First-principles data

PBE+SOC predicts that PbSrNF in R3m has a hole effective mass mh* harmonically averaged over directions of 2.237 mₑ.
DFT (r2SCAN) predicts that CoNi2Si6 in Immm (at 5 GPa) has a longest Ni bond length in the first coordination shell of 2.306 angstrom and a volume change of -2.527 %.
PET-OMat-S (machine-learned potential) gives TiW3N2 in Imm2 an incompressibility of 288 GPa.
GLLB-SC gives K2SnTe3 in Cmce (-1.5% biaxial strain in the (010) plane) a calculated direct gap Eg,dir of 1.992 eV.
DFT-PBEsol predicts that VO2 in Pnma has a magnetic moment of 0.33 μB per atom.
GFN1-xTB (tight binding) gives WSSe in P-6m2 (-1.6% biaxial strain in the (0001) plane) (remark: without LO-TO splitting) a maximum zone-center phonon frequency (no LO-TO splitting) of 454 cm^-1. Experiment gives WSSe (P3m1) a highest zone-centre phonon of 422 cm⁻¹ (film, 1 layer, 10 K, Raman).
PBE+D3(BJ) predicts that Bi2Se2ICl in Pmn21 has a hole effective mass mh* harmonically averaged over directions of 0.743 mₑ.
PET-OMat-S (machine-learned potential) predicts that Ni2LiAg3H4 in Amm2 has a modulus of rigidity (Hill average) of 25.04 GPa and a Young's modulus E in the Hill approximation of 68.48 GPa.
DFT-PBE gives SrMgCuSb2 in P3m1 a density of states within about 0.2 eV of the Fermi energy of 0.466 states/eV per atom.
r2SCAN+D4 gives rock-salt LaSb in Fm-3m an incompressibility of 56 GPa. In the lab, LaSb (Fm-3m) shows a bulk modulus of 71.5 GPa.
DFT (r2SCAN) predicts that Al3In in Pm-3m has a density of states within about 0.2 eV of the Fermi energy of 0.392 states/eV per atom and a Fermi velocity averaged over the Fermi surface of 13.22 10⁵ m/s.
DFT (LDA) gives SnO in Fm-3m a ΔHf of -1.08 eV per atom. In experiments on SnO (P4/nmm), the formation enthalpy is -68.4 kcal/mol, or -1.48 eV/atom (single crystal, 298 K).
r2SCAN+D3(BJ)-ATM gives Ag2AuCl3 in P-3m1 (remark: doubtful: it includes the strain energy of another functional's geometry) a ΔHf of -0.41 eV per atom.
DFT-PBE predicts that Y2Al5BN8 in P3m1 (pressure: 9 GPa) has a calculated direct gap Eg,dir of 2.465 eV.
vdW-DF2 gives CdHfO3 in R3c a calculated direct gap Eg,dir of 2.133 eV.
r2SCAN+D3(BJ) predicts that WMoSe2Te2 in P-6m2 (-0.5% biaxial strain in the (0001) plane) has a length of lattice vector a of 3.399 angstrom, a c of 13.59 angstrom, a volumetric mass density of 8.465 g/cm^3, an avg. NN distance rNN of 2.625 angstrom, a shortest W nearest-neighbour distance of 2.701 angstrom and a longest W bond length in the first coordination shell of 2.701 angstrom.
DFT (r2SCAN) predicts that Cs2Ti4Cr2O13 in C2/m has a magnetic moment of 0.19 μB per atom.
PET-OMAD-S (machine-learned potential) gives ordered TaSi0.5Ge0.5 in Pmm2 (+1% axial strain in the [010] direction) a wavenumber of the lowest-lying optical phonon at the Brillouin zone centre (negative if imaginary) of 125.2 cm^-1.
DFT-PBE predicts that WMoCuAl5 in P4/mmm (under biaxial strain of +3% in the (110) plane, other dimensions fixed) (remark: doubtful) has a density of states within about 0.2 eV of the Fermi energy of 0.141 states/eV per atom.
DFT-PBE gives ordered Hf0.5Ti1.5VN3 in Pmm2 a density of states within about 0.4 eV of the Fermi energy of 0.559 states/eV per atom.
DFT-PBE gives Rh6PbGe in P-6m2 (under biaxial strain of +2.4% in the (0001) plane, other dimensions fixed) an avg. NN distance rNN of 2.756 angstrom, a shortest Rh nearest-neighbour distance of 2.722 angstrom and a longest Rh bond length in the first coordination shell of 3.041 angstrom.
DFT-PBEsol gives Sr3LaTaAl3O12 in Amm2 (-1.6% axial strain in the [100] direction) a volume of 11.3 Å^3/atom.
DFT-PBE gives Fe12Ni8B6Sn3 in Fm-3m a volume of 10.7 Å^3/atom.
r2SCAN+D3(BJ) gives Lu2Bi2AsCl in P3m1 (pressure: 1 GPa) a density of states within about 0.4 eV of the Fermi energy of 0.595 states/eV per atom.
DFT (r2SCAN) predicts that Ge2HfNbO6 in I4mm (at 6 GPa) has a density of states within about 0.2 eV of the Fermi energy of 0.261 states/eV per atom.
PET-OMat-S (machine-learned potential) gives Fe4CoNi2 in R-3m a ΔHf of 0.02 eV per atom.
DFT (r2SCAN) gives TiMoN2 in Pmm2 a wavenumber of the lowest-lying optical phonon at the Brillouin zone centre (negative if imaginary) of 256.7 cm^-1.
WC predicts that Pd5InAs in P4/mmm has a calculated electronic band gap of 0.00 eV.
SCAN gives ordered W0.5Mo0.5O3 in P4mm (under biaxial strain of -1.5% in the (001) plane, other dimensions fixed) a calculated electronic band gap of 0.45 eV.
DFT (r2SCAN) predicts that CsNaCrO3 in Cmcm has a highest spin moment of any atom of 2.040 Bohr magnetons.
r2SCAN+rVV10 predicts that MoTe2 in Pa-3 has a magnetic moment of 0.68 μB per atom.
DFT-PBE predicts that PdNi in R-3m (-1% axial strain in the [11-20] direction) has a strain averaged over the two transverse directions of 0.316 %.